DFT-PBEsol run on hafnium trialuminide in C2/m, no. 12 finished: electronic DOS in a window of about ±0.4 eV centered on the Fermi energy = 0.272 states/eV per atom
PET-MAD-S 1.6 (machine-learned potential) run on (010) α-vanadium pentoxide surface in Pmmn, no. 59, 5.8 Å thin film finished: specific surface energy = 0.7 J m-2
DFT-PBE run on GeC₃Si₁₆ in P1, no. 1 finished: mean interatomic distance between carbon and its 4 nearest neighbouring atoms = 2.000 Å
DFT-PBE run on SnHf₃Y₄O₁₄ in R3̄m, no. 166 finished: conduction-band effective mass = 0.61 m0
DFT-PBEsol run on Al₅P₃As₂ in R3m, no. 160, neutral Al vacancy (site 3 of 5), 30-atom supercell finished: average outward breathing displacement of the defect's nearest neighbours = -0.237 Å, max. displacement of host atoms = 0.307 Å
DFT (LDA) run on Al₄P₃Sb in P1, no. 1 finished: calculated largest eigenvalue gap in the neighborhood of the Fermi level = 0.691 eV, calculated gap between the highest occupied and lowest unoccupied levels = 0.691 eV
DFT (LDA) run on (001) rutile molybdenum dioxide surface in P4₂/mnm, no. 136, 4.0 Å thin film finished: specific surface energy = 1.9 J m-2
HSE06@PBE run on gallium(II) sulfide, neutral S vacancy in a sheet, 36-atom supercell (remark: doubtful) finished: electron affinity (EA) = 4.7 eV
DFT-PBE run on (100) MoWTa surface in Fmm2, no. 42, 7.9 Å thin film (remark: doubtful: it includes the strain energy of another functional's geometry) finished: specific surface energy = 3.5 J m-2
DFT-r2SCAN run on defect chalcopyrite zinc aluminum selenide finished: average volume per atom = 24 A^3/atom; vs expt.: volume = 23.58 Å³/atom (diffraction)
DFT (LDA) run on (010) PtCoSi₂ surface in Pmc2₁, no. 26, 11.8 Å thin film finished: electronic DOS in a window of about ±0.2 eV centered on the Fermi energy = 0.322 states/eV per atom
DFT-PBEsol run on GeSi2N4 in Pm finished: average volume per atom = 11 A^3/atom